Computed values

Q: What does CHGNet 0.3.0 (machine-learned potential) give for monoclinic ZnN₆ (zinc nitride) (C2) (under biaxial strain of +0.8% in the (010) plane)?
A: The atomic volume is 15.5 Å³/atom.

Q: What does SevenNet-l3i5 (machine-learned potential) give for tetragonal InAlTe₂ (indium aluminum telluride) (I4/mcm)?
A: The atomic volume is 32.5 Å³/atom.

In experiments on Cl (Cmce) at ambient pressure, the volume is 27.53 Å³/atom (22 K, diffraction).
Q: What does PET-OMat-S+D3(BJ) (machine-learned potential) give for orthorhombic elemental chlorine (Cmce) (pressurized to 1.5 GPa)?
A: The atomic volume is 23.6 Å³/atom.

In the lab, unstrained UReB3 (P63/mmc) shows a volume of 11.40 Å³/atom (diffraction).
Task: estimate the hybrid DFT (HSE06) result for hexagonal UReB₃ (uranium rhenium boride) (P6₃/mmc) (under biaxial strain of +1.2% in the (0001) plane).
Answer: atomic volume 11.3 Å³/atom

Task: estimate the DFT (r2SCAN) result for orthorhombic W₃MoO₁₂ (tungsten molybdenum oxide) (Pmmm) (under biaxial strain of +1.6% in the (010) plane).
Answer: atomic volume 14.0 Å³/atom

Task: estimate the hybrid DFT (HSE06) result for CrAl (P4/nmm).
Answer: atomic volume 12.7 Å³/atom

Q: What does DFT (r2SCAN) give for tetragonal ZnGaAlS₄ (zinc gallium aluminum sulfide) (I4̄)?
A: The atomic volume is 20.9 Å³/atom.

Q: What does SevenNet-l3i5 (machine-learned potential) give for trigonal Ti₅Co₇ intermetallic (P3̄m1)?
A: The atomic volume is 12.7 Å³/atom.

Q: What does GFN1-xTB (tight binding) give for triclinic Sn₄Ge₁₀SiC (P1) (under biaxial strain of -2.25% in the (001) plane)?
A: The atomic volume is 23.0 Å³/atom.

Q: What does MACE-MPA-0 (machine-learned potential) give for triclinic Li₂HPS₄ (P1)?
A: The atomic volume is 19.4 Å³/atom.

Q: What does r²SCAN+D3(BJ) give for hexagonal molybdenum(IV) selenide (P6̄m2)?
A: The atomic volume is 22.3 Å³/atom.

Q: What does DFT (r2SCAN) give for cubic IrAl₇ intermetallic (Fm3̄m)?
A: The atomic volume is 15.0 Å³/atom.